Simulation summary

Na2Mg(CO3)2 (R-3) by r2SCAN → shear modulus 41.5 GPa, Young's modulus 105 GPa, Poisson ratio 0.27, density 2.77 g/cm³, hydrostatic bulk modulus 73.1 GPa, universal anisotropy index 1.9 [experiment: density 2.729 g/cm³ (288 K), bulk modulus 68.6 GPa (single crystal, synchrotron single-crystal XRD in a diamond-anvil cell)]
Ba7Cl2F12 (P-6) by r2SCAN → gap slope with pressure 19.2 meV/GPa, calculated gap slope with log volume -1.12 eV, calculated least direct gap slope with log volume -1.12 eV, hydrostatic bulk modulus 58.2 GPa